DFT results

[DFT (PBEsol)] InGaSe2, 2D form: average two-dimensional elastic modulus E2D = 58.80 N/m
[DFT (PBE)] rock-salt lithium chloride: mean atomic volume = 17.1 Å³ per atom [observed: volume = 17.00 Å³/atom (diffraction)]
[PET-OMat-S (machine-learned potential)] cubic barium zirconium oxide, uniaxial [111] strain of -0.5%: mean atomic volume = 15.2 Å³ per atom [observed: unstrained BaZrO3 (Pm-3m): volume = 14.73 Å³/atom (diffraction)]
[SevenNet-l3i5 (machine-learned potential)] MoP (P63/mmc): enthalpy of formation = -0.58 eV atom⁻¹
[DFT (PBEsol)] tetragonal Cd2SSe (P4/mmm, #123), uniaxial [001] strain of +0.8% (remark: without LO-TO splitting): highest phonon wavenumber at q = 0 (without LO–TO splitting) = 193 cm⁻¹
[DFT (PBE)] monoclinic Ir3AgCu4Al8 (Cm, #8), -1% equibiaxial strain in (100): d_max from Al to its first coordination shell = 3.191 Å, strain perpendicular to the (100) plane = 0.904 %
[r2SCAN meta-GGA] SbAlPAs (R3m): mean atomic volume = 26.8 Å³ per atom
[DFT (PBEsol)] bcc elemental tantalum: D(E) averaged from about 0.2 eV below to about 0.2 eV above EF = 1.301 states/eV per atom, average vF = 6.162 10⁵ m/s, Voigt–Reuss–Hill shear modulus = 72.89 GPa, E_Hill = 196.1 GPa, elastic stiffness constant C11 = 291.8 GPa, elastic stiffness constant C12 = 170.3 GPa [observed: shear modulus = 68.9 GPa, Young's modulus = 186 GPa (body-centered cubic, 298 K), C11 = 266.8 GPa (bcc, single crystal, 300 K, adiabatic), C12 = 161 GPa (single crystal, 300 K)]